Task: estimate the HSE06@PBE result for C₈GeSi₇ in P3m1 (under uniaxial strain of -1.5% in the [0001] direction).
Answer: calculated energy gap 2.87 eV

Q: What does HSE06 give for MgGeN2 in R3m?
A: The calculated energy gap is 1.45 eV.
Experiment gives MgGeN2 (Pna21) a band gap of 4.28 eV (film, optical transmittance).

Task: estimate the HSE06@PBE result for Sn3HfO8 in P2/m.
Answer: calculated energy gap 3.03 eV

Task: estimate the PBE0 result for Cd₂IP in R3m ((0001)-plane biaxial strain: -1.5%).
Answer: calculated energy gap 1.44 eV

Q: What does LDA give for Ge₁₅Si in Pm (ε = -4.5% along [010], all other strain components zero)?
A: The calculated energy gap is 0.00 eV.

Task: estimate the GGA-PBEsol result for NbP₂Ta in Imm2 (under uniaxial strain of -0.5% in the [100] direction).
Answer: calculated energy gap 0.00 eV

Task: estimate the GGA-PBE result for Co₃Fe₂Ga in P4/mmm ((100)-plane biaxial strain: +3%).
Answer: calculated energy gap 0.00 eV

Task: estimate the LAK result for Br₆Ca₂Pb in P-3m1.
Answer: calculated energy gap 3.67 eV

Q: What does MS2 give for paraelectric lithium niobate ((0001)-plane biaxial strain: -1%)?
A: The calculated energy gap is 2.67 eV.
In experiments on unstrained LiNbO3 (ferroelectric, R3c), the optical gap is 3.78 eV (direct, optical absorption).

Task: estimate the PBE0 result for selenium disulfide (SeS₂) in C2 ((010)-plane biaxial strain: +1%).
Answer: calculated energy gap 2.73 eV

Q: What does HSEsol give for KNiPS4 in P42/mnm (+2% biaxial strain in the (001) plane)?
A: The calculated energy gap is 2.84 eV.

Q: What does revTPSS give for zinc-blende indium antimonide ((001)-plane biaxial strain: -1.5%)?
A: The calculated energy gap is 0.00 eV.
Measurements on unstrained InSb (zincblende, F-43m) find a band gap of 0.18 eV (298 K).